Calculated properties

Compound, Space group, Case, Theory, Remark, Result, lab value
CdTa₃B₈, No. 191, -, PET-OMat-S (machine-learned potential), -, E_f -0.39 eV per atom, -
CaGa₂SiN₄, No. 121, -, HSE06, -, calculated direct band gap 3.449 eV, -
NaZnP, No. 194, -, DD-RSH-CAM, -, calculated band gap 1.96 eV, -
KRbH₂F₄, No. 97, -, r²SCAN, doubtful, hole eff. mass (directional harmonic avg.) 5.218 mₑ, -
CuZnScSe3, Cm, -, r²SCAN, -, lowest zone-centre optic mode frequency (negative when imaginary) 48.33 cm⁻¹, -
YCu₄Ag, No. 216, lattice fixed to that of YPd₄Ag, r²SCAN, -, lowest zone-centre optic mode frequency (negative when imaginary) 64.96 cm⁻¹; electron-phonon coupling constant λ 0.569; electron mean free path λ (300 K) 4.397 nm, -
Cd₄S₃Se, No. 139, -, PBEsol, without LO-TO splitting, highest phonon wavenumber at q = 0 (without LO–TO splitting) 246 cm⁻¹, -
Fe₂As₂O₇, No. 12, -, PET-OMat-S (machine-learned potential), doubtful: it relaxed to a cell whose proportions differ from the given one's by over 8%, atomic volume 12.8 A^3/atom, -
AgBi₃O₆, No. 10, -, PBEsol+U, doubtful, hole eff. mass (directional harmonic avg.) 2.766 mₑ, -
stibnite Sb₂S₃, -, +2% axial strain in the [001] direction, LDA, -, atomic volume 23.2 A^3/atom, unstrained Sb2S3 (Pnma): volume 24.41 Å³/atom (diffraction)
In₂BiSbS₂, No. 8, -, r2SCAN+D3(BJ), -, E_f -0.47 eV per atom, -
LaYAl₂In₂, No. 164, -, PBEsol, -, DOS near EF (about ±0.2 eV) 0.508 states/eV per atom; G_VRH 47.34 GPa; VRH-averaged elastic modulus E 115.6 GPa; second-order elastic constant C11 140.5 GPa; second-order elastic constant C12 38.98 GPa; second-order elastic constant C13 48.75 GPa, -
Ag₃AuTeSe, No. 146, -, PET-MAD-S 1.6 (machine-learned potential), -, second-order elastic constant C11 46.61 GPa; second-order elastic constant C12 36.27 GPa; second-order elastic constant C13 27.02 GPa; second-order elastic constant C33 118.3 GPa; second-order elastic constant C44 1.77 GPa, -
gamma-MoC, -, under biaxial strain of +2% in the (10-10) plane, PET-OMAD-S (machine-learned potential), -, strain energy 17.36 meV atom⁻¹; average in-plane stress (σxx + σyy)/2 (tensile > 0) 13.33 GPa, -
SbS2, C2/m, -, rVV10, -, lowest zone-centre optic mode frequency (negative when imaginary) 33.87 cm⁻¹, -
Na₂MnSnS₄, No. 82, under biaxial strain of +3% in the (001) plane, HSE06, -, max. Γ phonon freq. (computed cell) 362.2 cm⁻¹; maximum site-projected spin moment 4.468 Bohr magnetons; strain energy 2.889 meV atom⁻¹; average in-plane stress (σxx + σyy)/2 (tensile > 0) 0.616 GPa, -
Co₃NiSi₈, No. 221, under biaxial strain of +3% in the (110) plane, PET-OMAD-S (machine-learned potential), -, atomic volume 13.0 A^3/atom, -
V₂WTi, No. 225, at a pressure of 3 GPa, PBEsol, -, calculated band gap 0.00 eV, -
Tl2ICl, Amm2, "+1% biaxial strain in the (001) plane, other dimensions held", RS-DDH, -, calculated direct band gap 2.656 eV, -
Y₂MoO₆, No. 121, -, PBEsol, -, average electron effective mass 2.74 mₑ, -
Ga₃P₂As, No. 156, under biaxial strain of -0.75% in the (0001) plane, PBE0@PBE, -, calculated band gap 2.63 eV, -
Cs₂K₃NaH₄F₂, No. 5, under biaxial strain of +1.5% in the (001) plane, r²SCAN, without LO-TO splitting, highest phonon wavenumber at q = 0 (without LO–TO splitting) 885 cm⁻¹, -
ZnInGaZrN4, Pm, -, r²SCAN, -, lowest zone-centre optic mode frequency (negative when imaginary) 99.09 cm⁻¹, -
LaTi₂CoIr, No. 63, -, HSE06, -, bulk modulus 127 GPa, -